With r2SCAN+rVV10, we obtain for Os₂Pt₂H (P3̄m1) a calculated band gap of 0.0 eV.

With r2SCAN+U+rVV10, we obtain for BeMnCl₄ (I4̄) a calculated band gap of 5.0 eV.

With HSEsol, we obtain for RbCdSb (P-6m2) a calculated band gap of 0.6 eV.

With r2SCAN, we obtain for MgBe₂H₆ (F222) a calculated band gap of 5.3 eV.

Calculations on lanthanum vanadate (P6₂22) with r2SCAN yield a calculated band gap of 3.8 eV. Experiment gives LaVO4 (monoclinic monazite, P21/c) a band gap of 3.4 eV (powder, 300 K, diffuse reflectance).

Calculations on Ba2AcSbO6 (R-3) with HSE06 yield a calculated band gap of 5.5 eV.

Calculations on CDA (P2₁) with HSE06 yield a calculated band gap of 6.0 eV.

Calculations on NaLi3N4 (Cmmm) (no spin) with r2SCAN yield a calculated band gap of 0.0 eV.

With r2SCAN+U, we obtain for VWO₂Cl₄ (C2/c) a calculated band gap of 0.6 eV.

With r2SCANh, we obtain for cubic antiperovskite Ca₃AsN a calculated band gap of 1.6 eV.

With r2SCAN, we obtain for Cs2Cu2TiSe4 (P42/mcm) a calculated band gap of 1.6 eV.

With r2SCAN, we obtain for Ni₅Zn₂Ge (Pmm2) a calculated band gap of 0.0 eV.

With HSE06, we obtain for zinc difluoride (P4₂/nmc) a calculated band gap of 6.2 eV. In experiments on ZnF2 (P42/mnm), the band gap is 7.0 eV.

Calculations on Ra₂NiN₂ (I4/mmm) with r2SCAN yield a calculated band gap of 1.1 eV.

Calculations on TlBaO₂I (Cmcm) with HSE06 yield a calculated band gap of 2.4 eV.

Calculations on lanthanum chromium oxide (Pnma) with HSE06 yield a calculated band gap of 4.4 eV. Experimentally, it has an optical gap of 3.4 eV (orthorhombic, optical measurement).